compound; space group; case; theory; remark; result; measured
tetragonal BaCu2PI; I4mm; in the unit cell of BaCu2PBr; DFT (PBE); -; calculated smallest direct gap 0.679 eV; -
orthorhombic Li8SiGeO8; Amm2; uniaxially strained by -0.8% along [010]; DFT (PBE); -; electron effective mass 0.64 m_e; -
WMoTe4; P-6m2; -; GW (G₀W₀@PBE); -; calculated band gap 1.06 eV; -
monoclinic In6Se7; P21/m; -; HSE06 hybrid DFT; -; calculated smallest direct gap 0.498 eV; smallest direct gap 0.77 eV (300 K, microthermoreflectance)
KLiH2Se2; P-4m2; -; RPBE+D3; -; calculated smallest direct gap 2.415 eV; -
cubic perovskite KMgF3; -; +1% equibiaxial strain in (001); DFT (PBEsol); -; "lowest optical phonon at the zone centre (negative if imaginary) 137.0 cm⁻¹; mean electronic relative permittivity 2.109; long-wavelength refractive index (mean over directions) 1.452; birefringence (extraordinary less ordinary index) -0.002"; unstrained KMgF3 (Pm-3m): electronic permittivity 1.85 (single crystal, infrared reflectivity at room temperature), refractive index 1.404 (powder, at 589 nm, grain immersion)
cubic MnTe2; Pa-3; -; LAK; -; magnetic moment 1.17 μB/atom; -
GeSc2Se2Te2; R3m; -; r2SCAN meta-GGA; doubtful: it includes the strain energy of another functional's geometry; formation energy -1.23 eV/atom; -
orthorhombic TiMnO4; Pmn21; -; DFT (PBEsol); not the ground state; formation energy -2.38 eV/atom; -
monoclinic FeAsS; P21/c; -3% equibiaxial strain in (100); DFT (PBE); doubtful; "lowest optical phonon at the zone centre (negative if imaginary) 141.8 cm⁻¹; mean electronic relative permittivity 23.75; long-wavelength refractive index (mean over directions) 4.873"; -
hexagonal W4Mo3N7; P-6m2; -; DFT (PBEsol); -; volume 10.0 Å³/atom; -
rhombohedral GeS; R3m; -3% equibiaxial strain in (0001); MACE-MPA-0 (machine-learned potential); doubtful: it relaxed to a cell whose proportions differ from the given one's by over 8%; lowest optical phonon at the zone centre (negative if imaginary) 165.5 cm⁻¹; -
trigonal Cd2SeTe; P3m1; -; PET-OMat-S (machine-learned potential); -; "shear modulus (Hill average) 13.72 GPa; Young's modulus (Hill average) 36.79 GPa; elastic constant C11 58.18 GPa; elastic constant C12 31.65 GPa; elastic constant C13 25.74 GPa; elastic constant C33 65.31 GPa"; -
h-BN; -; under +5.4% shear between [1-100] and [11-20]; rev-vdW-DF2; -; "energy relative to the unstrained cell 27.73 meV/atom; shear stress 18.29 GPa"; -
m-Ni4B3; -; -2% equibiaxial strain in (001); MACE-MPA-0 (machine-learned potential); -; volume 8.3 Å³/atom; unstrained Ni4B3 (C2/c): volume 8.52 Å³/atom (diffraction)
CdZn7Te8; R3m; -; PET-OMAD-S (machine-learned potential); without LO-TO splitting; highest zone-center phonon 199 cm-1; -